DFT results

InAlB6P4Sb4 (Cm, #8) | PBE | N(E) within ~0.4 eV of EF: 0.263 states/eV per atom | energy relative to the composition-weighted average of InB3P2Sb2 and AlB3P2Sb2 in their Pm forms: 2.735 meV/atom
L12 Pt3Pb (Pm-3m), Al substituting for Pb, 1 in 8 | PET-OMAD-S (machine-learned potential) | substitution energy: -2.30 eV
MgZnSe2 (P3m1), (11-20) surface, 4.1 Å film | HSE06@PBE | CBM depth below vacuum: 3.05 eV
(11-20) PbIn surface (R-3m, #166), thickness t = 14.0 Å | RPBE | N(E) within ~0.2 eV of EF: 0.527 states/eV per atom
hexagonal-diamond Ge | PET-OMat-S+D3(BJ) (machine-learned potential) | cell volume per atom: 23.2 A^3/atom; vs experiment: Ge (Fd-3m): volume 22.63 Å³/atom (diffraction)
(11-20) GaIn2As3 surface (P3m1, #156), thickness t = 6.4 Å | LDA | CBM depth below vacuum: 4.87 eV
MnNb, slab cut parallel to the (010) plane, slab thickness ca. 11 Å, Miller indices {110} referred to the underlying cubic lattice | PBE | N(E) within ~0.2 eV of EF: 1.036 states/eV per atom | spin polarisation in the vicinity of the Fermi level: 13.35 % | maximum local spin moment: 1.834 μ_B
KLaTi2O6 (Amm2), F substituting for O (site 3 of 3), 1 in 18 | PBE+U (remark: doubtful) | M_tot per cell: 0.000 μ_B | maximum local spin moment: 0.000 μ_B
SnHfCdZnO6 (R3, #146) | PBEsol | calculated density: 7.909 g cm⁻³ | mean nearest-neighbor separation: 2.050 angstrom | lattice parameter a: 5.401 angstrom | lattice constant c: 14.24 angstrom | Zn–neighbour distance averaged over the 3 closest atoms: 2.028 angstrom | Cd–neighbour distance averaged over the 3 closest atoms: 2.174 angstrom
KRbGeF6 (P3m1, #156) | PBE | electron band mass: 0.67 m_0
W2NiAl5 (P4/mmm), neutral Al-on-W antisite (next to 8 Al and 4 Ni), 32-atom cell | PBE (remark: doubtful) | M_tot per cell: 0.001 μ_B
Mg3P2 (Ia-3), Ge substituting for P (site 1 of 2), 1 in 16 | PET-OMat-S (machine-learned potential) | substitution energy: 2.17 eV
BiSnSbTe4 (R3m, #160), neutral Bi-on-Sn antisite defect, periodic cell with 28 atoms | optB88-vdW | computed maximum bandgap in the neighbourhood of the Fermi energy: 0.201 eV | computed energy gap between occupied and unoccupied states: 0.000 eV
(11-20) GeSi3 surface (R3m, #160), slab thickness 5.8 Å, H-passivated | AM05 | CBM depth below vacuum: 3.25 eV
Ca2NCl (P-3m1), C substituting for N, 1 in 9 | PBE | computed maximum bandgap in the neighbourhood of the Fermi energy: 1.069 eV | computed energy gap between occupied and unoccupied states: 0.612 eV
In3AlN4 (P6_3mc, #186) | r2SCAN+D3(BJ) (remark: doubtful: it includes the strain energy of another functional's geometry) | energy relative to the composition-weighted average of InN and AlN in their P63mc forms: 25.60 meV/atom
(11-20) AlScYN3 surface (P3m1, #156), thickness t = 8.0 Å | PBE (remark: doubtful: it includes the strain energy of another functional's geometry) | surface formation energy: 2.19 J/m2
Au3AgIn (P3m1), Zn substituting for In, 1 in 6 | SevenNet-0 (machine-learned potential) | substitution energy: 0.26 eV
(100) ZrO2 surface (P4_2/nmc, #137), thickness t = 5.4 Å | r2SCAN | surface formation energy: 1.87 J/m2; vs experiment: ZrO2 (tetragonal, P42/nmc): mean surface energy 0.9 J/m² (nanostructure, surface enthalpy, nanocrystalline samples, area from XRD crystallite size, oxide melt solution calorimetry)
AlB5As6 (Pm, #6), neutral As vacancy defect (site 4 of 6), periodic cell with 24 atoms | PBE (remark: doubtful: the moment doesn't fit the electron count, so bands are partly filled on this k-mesh) | M_tot per cell: 0.536 μ_B | maximum local spin moment: 0.036 μ_B
Au2Ba (P6/mmm, #191), neutral Ba vacancy defect, periodic cell with 36 atoms | r2SCAN | average outward breathing displacement of the defect's nearest neighbours: 0.009 angstrom | largest atomic shift in the host crystal: 0.079 angstrom
Rb3CsBr2I2 (I4mm, #107) | PBEsol | electron band mass: 0.29 m_0
(110) B1 PbSe surface, thickness t = 8.6 Å | HSE06@PBE | computed bandgap: 1.68 eV; vs experiment: bulk PbSe (cubic, Fm-3m): band gap 0.27 eV (300 K)
(111) Ag surface, thickness t = 21.5 Å | PET-MAD-S 1.6 (machine-learned potential) | surface formation energy: 0.92 J/m2; vs experiment: Ag (Fm-3m): mean surface energy 1.14 J/m²
Fe2TiZrH2 (Amm2, #38) | MACE-MPA-0 (machine-learned potential) | Voigt–Reuss–Hill shear modulus: 49.79 GPa | Hill Young's modulus EH: 134.6 GPa
Ru3LaSi2 (P6/mmm, #191), Sb dopant on a Si site, dopant: Sb, 25% | SCAN (remark: doubtful: the average over energy may be far from the value at the Fermi level itself, and can even change the other way) | N(E) within ~0.4 eV of EF: 0.763 states/eV per atom
γ-brass Zn11Co2, Ga dopant on a Zn site (site 1 of 3), site fraction 1/22 | PBEsol | lattice parameter a: 8.800 angstrom | mean distance between the dopant and its 13 nearest neighbours: 2.712 angstrom | volumetric strain based on volume per atom: 0.438 %
rh-In2O3 | PBE | cell volume per atom: 13.4 A^3/atom; vs experiment: volume 12.61 Å³/atom (diffraction)
In3Al4PAs6 (Cm) | PBE | cell volume per atom: 25.5 A^3/atom
Heusler MnCo2Si (Fm-3m) | PBEsol | N(E) within ~0.4 eV of EF: 0.386 states/eV per atom | spin polarisation in the vicinity of the Fermi level: 57.78 % | maximum local spin moment: 2.934 μ_B; vs experiment: ordered moment 3.57 μB (Heusler, for Mn)
AlCrMnVO6 (R3, #146) | HSEsol | net spin moment: 0.90 μB/atom
WC-type MoN (P-6m2), (11-20) surface, 8.6 Å film | PW91 (remark: doubtful: it includes the strain energy of another functional's geometry) | surface formation energy: 1.84 J/m2